Computed values

compound  space group  system  experiment  method  remark  result
Bi₂CSe  Cm  -  -  SevenNet-l3i5 (machine-learned potential)  doubtful: this method may have relaxed the cell to another structure than the given one  shear modulus (Hill average) 43.27 GPa; Young's modulus (Hill average) 115.0 GPa; Poisson's ratio (Hill average) 0.329; longitudinal speed of sound in a polycrystal 4.228 km/s; transverse speed of sound in a polycrystal 2.133 km/s; elastic Debye temperature 253.3 K
Al2PAs  R3m  +3% uniaxial strain along [0001]  -  PBE  without LO-TO splitting  top optical phonon 396 cm⁻¹
O₂Ti(B)  -  (001) biaxial strain, ε = +1.6%  unstrained TiO2 (P42/mnm): volume = 10.41 Å³/atom (diffraction)  PBE  -  volume 12.4 Å³ per atom
lithium palladium antimonide LiPd₂Sb  Fm-3m  -  -  r²SCAN  -  volume 15.9 Å³ per atom
BiSbSeTe₂  -  2D slab, biaxially strained in plane by +2%  -  rVV10  -  hole mass (harmonic mean over directions) 0.655 m_e; energy relative to the unstrained cell 5.868 meV/atom; mean in-plane stress, positive in tension 1.417 N/m
platinum molybdenum sulfide PtMoS₄  P-3m1  -  -  rev-vdW-DF2  -  density 6.340 g/cm³; mean distance to the nearest neighbour 2.414 Å; lattice constant a 3.414 Å; lattice constant c 10.88 Å; mean distance from the S site to its 3 nearest neighbours 2.414 Å
GeNi₃Pd₃Si₂  P-6  -  -  PET-OMat-S (machine-learned potential)  without LO-TO splitting  top optical phonon 376 cm⁻¹
Ca2TiSnO6  P4mm  -  -  PBEsol  -  lowest optical phonon at the zone centre (negative if imaginary) 21.21 cm⁻¹; mean electronic relative permittivity 4.793
magnesium cadmium zinc telluride Mg₂Cd₃ZnTe₆  C222  ε = +1% along [100], all other strain components zero  -  r²SCAN  -  mean electron mass 0.13 electron masses
barium zirconium lead oxide Ba₂ZrPbO₆  Fm-3m  (111) biaxial strain, ε = -2%  -  PBEsol  -  volume 14.7 Å³ per atom
Fe₂GeI₂Pb  -  2D slab  -  PBEsol  -  work function 4.24 eV
RuNbO4  Cmmm  -  -  LDA  -  net moment 0.00 μB per atom
CoRuSi2  P4mm  at 3 GPa  -  PBE  -  lattice constant a 3.065 Å; lattice constant c 5.188 Å; density 7.364 g/cm³; mean distance to the nearest neighbour 2.327 Å; shortest distance from Ru to its first shell of neighbours 2.409 Å; longest distance from Ru to its first shell of neighbours 3.065 Å
rock-salt PbSe  Fm-3m  (001) biaxial strain, ε = +0.8%  unstrained PbSe (Fm-3m): volume = 28.67 Å³/atom (298 K, diffraction)  PBE  -  volume 30.4 Å³ per atom
GeSiO4  Cmmm  -  -  PBE  -  theoretical band gap 2.47 eV
TiTaSi2  R-3m  -  -  r²SCAN  -  density of states within about 0.2 eV of the Fermi level 0.560 states/eV per atom; mean Fermi velocity 4.401 10⁵ m/s